DFT (PBEsol) gives Pb₂HfTiO₆ (Fm3̄m, cubic) (+2.4% [110] uniaxial strain, lateral dimensions fixed) (remark: doubtful) a mean electron mass of 0.26 m_e.
DFT (r2SCAN) gives BaSrZrSnO₆ (Pmmm, orthorhombic) a mean electron mass of 0.40 m_e.
RPBE predicts that MgZn₂O₃ (Cmc2₁, orthorhombic) ([010], [100] shear strain component = +3%) has a mean electron mass of 0.25 m_e.
MS2 gives Ga₂AlPAs₂ (Cm, monoclinic) (remark: doubtful) a mean electron mass of 0.36 m_e.
DFT (PBEsol) predicts that LiNbO3-type lithium tantalate (-0.5% uniaxial strain parallel to [112̄0]) (remark: doubtful) has a mean electron mass of 0.94 m_e.
Measurements on CdGa2Se4 (I-4) find an electron mass of 0.14 m_e (single crystal, 13 K, analysis of measured exciton spectra). DFT (r2SCAN) gives defect chalcopyrite cadmium gallium selenide a mean electron mass of 0.16 m_e.
DFT (r2SCAN) predicts that BaSrZr₂O₆ (Amm2, orthorhombic) (+1.2% uniaxial strain parallel to [001]) has a mean electron mass of 0.53 m_e.
DFT (r2SCAN) predicts that NaLiSe₂ (P3m1, trigonal) has a mean electron mass of 0.31 m_e.
DFT (PBE) gives Li₂NbBiO₆ (R3, rhombohedral) (-0.5% (0001) biaxial strain) a mean electron mass of 0.66 m_e.
r2SCAN+rVV10 predicts that TaVO₅ (Pm, monoclinic) (pressure: 3 GPa) (remark: doubtful) has a mean electron mass of 1.46 m_e.
LAK predicts that SiGeP₂O (P2₁, monoclinic) (+1.5% biaxial (010) strain at constant perpendicular cell length) has a mean electron mass of 0.47 m_e.
DFT (PBEsol) predicts that InAlSn₂O₆ (R3, rhombohedral) (+0.5% (0001) biaxial strain) has a mean electron mass of 1.29 m_e.